Calculated properties

Calculations on TaNb5Fe7 in R3m with PBE yield a net magnetic moment of 0.7 μB/atom.

Calculations on wolframite InTaO4 in P2/c with PBEsol yield a formation energy of -2.4 eV/atom.

Calculations on Mg2CdHg2S5 in I-4m2 with SevenNet-l3i5+D3(BJ) (machine-learned potential) (remark: without LO-TO splitting) yield a highest zone-center phonon frequency of 348 cm-1.

With PBEsol, we obtain for the (0001) surface of alpha-quartz GeO2 in P3121 (9.5 Å film) an electron affinity of 4.7 eV.

Calculations on In2ScGa2AlN6 in Cm with SevenNet-l3i5 (machine-learned potential) yield a formation energy of -0.6 eV/atom.

With rev-vdW-DF2, we obtain for a sheet of WMoO6 in Pmn21 (1 layer) (remark: doubtful) an ionization energy of 9.0 eV.

Calculations on the (001) surface of KNa2AuO2 in Pnnm (7.9 Å film) with PBE yield an electron affinity of 1.8 eV.

Calculations on NiPdGe2 in Pmn2_1 with PBE yield a volume of 15 Å³/atom.

Calculations on an ultrathin sheet of MnFeSeTe in Pmm2 (3-layer stack) with PBE+D3(BJ) yield a density of states within about 0.2 eV of the Fermi level of 0.526 states/eV per atom, a spin polarisation near the Fermi level of 31.98 % and a largest spin moment on one atom of 2.178 μB.

With PBEsol, we obtain for W2MoN3 in R32 a lattice constant a of 4.931 Å and a lattice constant c of 8.581 Å.

With LDA, we obtain for the (1 0 0) face of Te in Cmmm (11.3 Å thin film) a surface energy of 0.4 J/m2.

With r2SCAN, we obtain for SrCaZnN2 in Cmcm (remark: doubtful) a mean electron effective mass of 0.40 m_e.

With r2SCAN, we obtain for antimony-site zinc in CsRbAgSbCl6 in F-43m (1 of 4 replaced) a lattice constant a of 10.51 Å and a change in volume per atom of -4.210 %.

With PBEsol, we obtain for cadmium-site gold in ZnCdGe2P4 in I-4 (1 of 4 replaced) a substitution energy of 0.6 eV.

With HSE06@PBE, we obtain for the (110) surface of zinc-blende GaP in F-43m (3.9 Å film) an ionization energy of 6.1 eV. Measurements on it find an ionisation energy of 6.01 eV ((110) face).

With PBE+D3(BJ), we obtain for an ultrathin sheet of BiSbS3 in Pnma (layer number N = 1) a calculated smallest direct gap of 1.589 eV.

With r2SCAN, we obtain for a neutral Si vacancy (next to 3 C) in Si3C in R-3m (32-atom cell) (remark: doubtful: a label or description may not fit the structure that was computed) a mean outward shift of the defect site's first shell of neighbours of 0.261 Å.

With r2SCAN, we obtain for the (1 1 1) face of IrSi2 in Fm-3m (6.6 Å thin film) a mean distance to the nearest neighbour of 2.405 Å, a distance between the film's outermost nuclei of 4.570 Å and a shortest distance between two atoms of 2.400 Å.

Calculations on an ultrathin sheet of GeCrTe3 in R-3 (2-layer stack) with PBE+D3(BJ) (remark: doubtful: the gap is so narrow that the bands may be inverted) yield a hole mass (harmonic mean over directions) of 0.208 m_e.

Calculations on 1T'-TaTe2 in C2/m with rev-vdW-DF2 yield a volume of 26 Å³/atom. In experiments on it, the volume is 26.32 Å³/atom (diffraction).

With LDA, we obtain for an ultrathin sheet of ordered GeSe0.75S0.25 an ionization energy of 4.4 eV.

With PBE+D3(BJ), we obtain for P substituting for Se in SbSeI in Pnma (1 in 8) a lattice constant a of 8.640 Å, a lattice constant b of 4.068 Å, a lattice constant c of 10.39 Å, a mean distance from the doped site to its 3 nearest neighbours of 2.623 Å and a change in volume per atom of -1.052 %.

With LDA, we obtain for the (1 0 0) face of ordered In0.75Ga0.25Te in I-42m (12.4 Å thin film) (remark: doubtful: the gap is so narrow that the bands may be crossed or inverted) a calculated smallest direct gap of 0.123 eV.

Calculations on the (1 0 0) face of tetragonal ZrOS (5.4 Å thin film) with r2SCAN yield a surface energy of 1.1 J/m2.